Calculated properties

When RhPt (#166) is calculated with DFT-PBEsol, the lattice constant a is 2.732 Å, the lattice constant c is 13.31 Å, the density is 17.25 g/cm³, the mean distance to the nearest neighbour is 2.722 Å and the shortest distance between two atoms is 2.722 Å.
We ran DFT-r2SCAN on Zn2C (#136) and found that its lattice constant a is 4.754 Å, its lattice constant c is 3.312 Å, its density is 6.335 g/cm³, its mean distance to the nearest neighbour is 2.024 Å and its shortest distance between two atoms is 2.024 Å.
When TiVO4 (#4) is calculated with DFT-PBEsol, the lattice constant a is 5.294 Å, the lattice constant b is 5.295 Å, the lattice constant c is 5.389 Å, the density is 4.108 g/cm³, the mean distance to the nearest neighbour is 1.891 Å and the β of the conventional cell is 119.4 °.
When Na3SbSeS3 (#160) is calculated with DFT-r2SCAN, the lattice constant a is 10.08 Å and the lattice constant c is 6.559 Å.
We ran DFT-PBEsol on a phosphorus dopant on a silicon site (site 5 of 5) in Sn3Si5 (#156) (doped with 5% phosphorus) and found that its lattice constant a is 4.085 Å, its lattice constant c is 13.69 Å, its mean distance from the doped site to its 4 nearest neighbours is 2.474 Å and its change in volume per atom is -0.248 %.
When a nitrogen dopant on an oxygen site (site 4 of 5) in La2Si2O7 (#11) (substituted fraction x = 1/28) is calculated with DFT-r2SCAN, the lattice constant a is 5.152 Å, the lattice constant b is 8.701 Å, the lattice constant c is 7.618 Å, the mean distance from the doped site to its nearest neighbour is 1.712 Å and the change in volume per atom is 0.931 %.
We ran DFT-r2SCAN on BaTe2O6 (#11) and found that its lattice constant a is 5.597 Å, its lattice constant b is 7.363 Å and its lattice constant c is 7.015 Å.
We ran rev-vdW-DF2 on Ge2BiSbTe5 (#160) and found that its lattice constant a is 4.263 Å and its lattice constant c is 53.65 Å.
When a cobalt dopant on a ruthenium site in Ru2Ni (#164) (doped with 12.5% cobalt) is calculated with DFT-PBEsol, the lattice constant a is 2.604 Å, the lattice constant c is 6.265 Å, the mean distance from the doped site to its 12 nearest neighbours is 2.578 Å and the change in volume per atom is -2.401 %.
We ran PBE+D3(BJ) on an arsenic dopant on a sulfur site (site 2 of 8) in TiSn2NbS8 (#156) (doped with 12.5% arsenic) and found that its lattice constant a is 3.522 Å, its lattice constant c is 22.57 Å, its mean distance from the doped site to its 3 nearest neighbours is 2.632 Å and its change in volume per atom is -0.748 %.
When TiVC2 (#166) is calculated with DFT-PBE, the lattice constant a is 2.995 Å, the lattice constant c is 14.72 Å, the density is 5.349 g/cm³, the mean distance to the nearest neighbour is 2.108 Å and the shortest distance between two atoms is 2.095 Å.
We ran DFT-PBEsol on Mg substituting for Ga in InGaAl2N4 (Pm) (1 in 4) and found that its lattice constant a is 5.300 Å, its lattice constant b is 3.220 Å, its lattice constant c is 5.602 Å, its mean distance from the doped site to its 4 nearest neighbours is 2.042 Å and its change in volume per atom is 0.692 %.
When a cadmium dopant on an aluminum site in InAlN2 (#156) (substituted fraction x = 1/9) is calculated with DFT-r2SCAN, the lattice constant a is 3.335 Å, the lattice constant c is 5.488 Å, the mean distance from the doped site to its 4 nearest neighbours is 2.265 Å and the change in volume per atom is 2.221 %.
When a chlorine dopant on a selenium site (site 5 of 6) in Ga2Al2Se3S (#156) (substituted fraction x = 1/18) is calculated with PBE+D3(BJ), the lattice constant a is 3.704 Å, the lattice constant c is 31.87 Å, the mean distance from the doped site to its 3 nearest neighbours is 2.541 Å and the change in volume per atom is -0.230 %.
We ran DFT (LDA) on HfSnO4 (#11) and found that its lattice constant a is 5.835 Å, its lattice constant b is 3.419 Å, its lattice constant c is 7.121 Å, its density is 9.018 g/cm³, its mean distance to the nearest neighbour is 2.034 Å and its β of the conventional cell is 110.6 °.
When a chlorine dopant on an oxygen site (site 1 of 6) in MgZnO2 (#156) (doped with 16.7% chlorine) is calculated with DFT-r2SCAN, the lattice constant a is 3.315 Å, the lattice constant c is 16.77 Å, the mean distance from the doped site to its 4 nearest neighbours is 2.618 Å and the change in volume per atom is 12.47 %.
When InGaSSe (P63mc) is calculated with PBE+D3(BJ), the lattice constant a is 3.802 Å, the lattice constant c is 16.15 Å, the density is 4.856 g/cm³, the mean distance to the nearest neighbour is 2.512 Å and the mean spacing of the layers is 8.075 Å.
When an antimony dopant on a silicon site (site 1 of 3) in Ge5Si3 (#160) (substituted fraction x = 1/12) is calculated with DFT-PBEsol, the lattice constant a is 3.988 Å, the lattice constant c is 38.78 Å, the mean distance from the doped site to its 4 nearest neighbours is 2.625 Å and the change in volume per atom is 2.104 %.
When Ta3CN2 (#40) is calculated with DFT-PBE, the lattice constant a is 5.872 Å, the lattice constant b is 9.085 Å, the lattice constant c is 5.305 Å, the density is 13.68 g/cm³, the mean distance to the nearest neighbour is 2.100 Å and the shortest distance between two atoms is 2.048 Å.
When 4H-SiC (#186) is calculated with DFT-PBE, the lattice constant a is 3.094 Å, the lattice constant c is 10.13 Å, the density is 3.172 g/cm³, the mean distance to the nearest neighbour is 1.894 Å and the shortest distance between two atoms other than H is 1.893 Å. Measurements on it find a = 3.08 Å (4H, may contain about 1 at% Al, X-ray diffraction) and a density of 3.2 g/cm³ (4H).
When a silver dopant on a gold site in Mg5Au (#155) (substituted fraction x = 1/4) is calculated with DFT-PBEsol, the lattice constant a is 5.302 Å, the lattice constant c is 14.73 Å, the mean distance from the doped site to its 12 nearest neighbours is 3.051 Å and the change in volume per atom is 0.761 %.
When Ni2In3 (#164) is calculated with DFT-PBEsol, the lattice constant a is 4.352 Å and the lattice constant c is 5.285 Å. Experimentally, it has a = 4.39 Å (experimental value quoted from a crystallographic compilation).
When WMoS2Te2 (#187) is calculated with PBE+D3(BJ), the lattice constant a is 3.308 Å and the lattice constant c is 12.99 Å.
When TaWMoS6 (#8) is calculated with r2SCAN+D3(BJ), the lattice constant a is 16.80 Å, the lattice constant b is 3.233 Å, the lattice constant c is 6.338 Å, the density is 6.599 g/cm³, the mean distance to the nearest neighbour is 2.408 Å and the β of the conventional cell is 107.2 °.